DFT results

Task: estimate the revPBE result for Ba3Er2P4S16 (Pbcn, No. 60) (remark: 4f levels left out).
Answer: calculated direct band gap 2.50 eV

Experimentally, Cr2O3 (corundum, R-3c) has a smallest direct gap of 3.2 eV (film, 300 K, UV-Vis-IR absorption).
Q: What does HSE give for eskolaite (Cr2O3) (r2SCAN+U relaxed structure)?
A: The calculated direct band gap is 4.56 eV.

Task: estimate the PBE0 result for KAl3(SO4)2(OH)6 (R-3m, No. 166).
Answer: calculated direct band gap 8.98 eV

Task: estimate the PBE+D3 result for scheelite-type NaIO4.
Answer: calculated direct band gap 1.92 eV

Task: estimate the HISS result for Sn2Ta2O7 (Fd-3m) (on the r2SCAN structure).
Answer: calculated direct band gap 2.80 eV

In the lab, In4Te3 (Pnnm) shows a band gap of 0.48 eV (In4Se3 type, orthorhombic, direct).
Q: What does BEEF-vdW give for In4Te3 (Pnnm)?
A: The calculated direct band gap is 0.14 eV.

Q: What does B3LYP give for Cd12Ge17B8O58 (P-4, No. 81)?
A: The calculated direct band gap is 4.12 eV.

As measured, In(OH)3 (cubic, Im-3) has a band gap of 4.99 eV (powder, UV-vis diffuse reflectance).
Task: estimate the HSE06 with spin-orbit coupling result for In(OH)3 (R-3, No. 148) (r²SCAN-relaxed geometry).
Answer: calculated direct band gap 4.75 eV

In the lab, ZnIn2Te4 (I-4) shows a smallest direct gap of 1.87 eV (reflectivity).
Task: estimate the HSE06 with spin-orbit coupling result for defect chalcopyrite ZnIn2Te4 (at the r2SCAN+rVV10 geometry).
Answer: calculated direct band gap 1.42 eV

In experiments on Sb2O3 (Pccn), the band gap is 3.32 eV (powder, UV-Vis diffuse reflectance).
Q: What does rev-vdW-DF2 give for senarmontite (Sb2O3)?
A: The calculated direct band gap is 3.30 eV.

Task: estimate the PBE0 result for Ba6SbB3S12 (P2_1/c, No. 14).
Answer: calculated direct band gap 4.12 eV

In experiments on LiCdP (F-43m), the band gap is 1.3 eV (half-Heusler).
Q: What does PBE0 give for half-Heusler LiCdP (r²SCAN-relaxed geometry)?
A: The calculated direct band gap is 2.00 eV.

Q: What does r²SCAN0 give for Pb2Nb2O3(SeO3)4 (C2/c, No. 15)?
A: The calculated direct band gap is 4.95 eV.

When Mg2GeSe4 (Pnma) is measured, the band gap is 2.02 eV (orthorhombic, single crystal).
Q: What does CAM-B3LYP give for Mg2GeSe4 (Pnma, No. 62) (r²SCAN-relaxed geometry)?
A: The calculated direct band gap is 5.25 eV.

Task: estimate the MS2 result for Ni2Mo3O8 (P63mc).
Answer: calculated direct band gap 1.30 eV

Measurements on Zn2GeO4 (R-3) find a band gap of 4.68 eV.
Task: estimate the HSE result for Zn2GeO4 (R-3).
Answer: calculated direct band gap 4.05 eV

Experimentally, Tl3AsS4 (Pnma) has a band gap of 1.8 eV.
Task: estimate the evGW0 result for fangite (Tl3AsS4) (at the r2SCAN+rVV10 geometry).
Answer: calculated direct band gap 2.77 eV

Task: estimate the DD-r²SCANH with spin-orbit coupling result for tetragonal scheelite BiVO4 (I4_1/a, No. 88) (r²SCAN-relaxed geometry).
Answer: calculated direct band gap 3.43 eV

Experimentally, RbSb (P212121) has a band gap of 0.88 eV.
Task: estimate the LC-ωPBE result for RbSb (P2_12_12_1, No. 19) (at the r2SCAN+rVV10 geometry).
Answer: calculated direct band gap 5.25 eV

Experiment gives Pb5Ge3O11 (P3) a band gap of 3.2 eV (single crystal, approximate).
Q: What does HSE give for Pb5Ge3O11 (P3, No. 143)?
A: The calculated direct band gap is 3.73 eV.

Q: What does rVV10 give for ScF3 (Pm-3m, No. 221)?
A: The calculated direct band gap is 6.64 eV.

In experiments on SmScO3 (Pnma), the optical gap is 5.55 eV (from extrapolating the direct absorption edge, at an unstated temperature, by spectroscopic ellipsometry, on a film).
Q: What does mTASK give for orthorhombic perovskite SmScO3 (r²SCAN-relaxed geometry) (remark: 4f levels left out)?
A: The calculated direct band gap is 6.00 eV.

Experiment gives Ba2YGaTe5 (Cmc21) a band gap of 1.08 eV (powder, diffuse reflectance).
Q: What does GLLB-SC give for Ba2YGaTe5 (Cmc2_1, No. 36) (at the r2SCAN+rVV10 geometry)?
A: The calculated direct band gap is 1.00 eV.

Q: What does B3LYP give for Cs3Nb2AsSe11 (Cc, No. 9) (at the r2SCAN+rVV10 geometry)?
A: The calculated direct band gap is 2.45 eV.

As measured, LaGaO3 (Pnma) has a band gap of 4.4 eV.
Q: What does B3LYP give for orthorhombic LaGaO3 (Pnma, No. 62)?
A: The calculated direct band gap is 5.41 eV.

Q: What does vdW-DF-cx give for WOCl4 (I4)?
A: The calculated direct band gap is 2.03 eV.

As measured, Tl6SI4 (P4/mnc) has a band gap of 2.04 eV (direct).
Q: What does PBE0 give for Tl6SI4 (P4/mnc, No. 128) (at the r2SCAN+rVV10 geometry)?
A: The calculated direct band gap is 2.62 eV.

Q: What does HSE06+D3 give for CdSb (Pbca, No. 61)?
A: The calculated direct band gap is 0.91 eV.

In experiments on TlPbI3 (Cmcm), the band gap is 2.3 eV.
Task: estimate the revPBE+D3 result for TlPbI3 (Cmcm, No. 63) (remark: D3 may have made this false).
Answer: calculated direct band gap 2.13 eV

Q: What does G0W0 from HSE06 give for antifluorite Mg2Pb (r²SCAN-relaxed geometry)?
A: The calculated direct band gap is 0.67 eV.

In the lab, InGaO3 (β-Ga2O3 type, C2/m) shows a band gap of 3.3 eV (approximate).
Q: What does MS2 give for hexagonal InGaO3 (P63/mmc)?
A: The calculated direct band gap is 1.91 eV.

Experiment gives LiCuVO4 (Imma) an optical gap of 2.15 eV (single crystal, along b, ellipsometry on cooling).
Task: estimate the HSE06+D3 result for distorted inverse spinel LiCuVO4.
Answer: calculated direct band gap 3.43 eV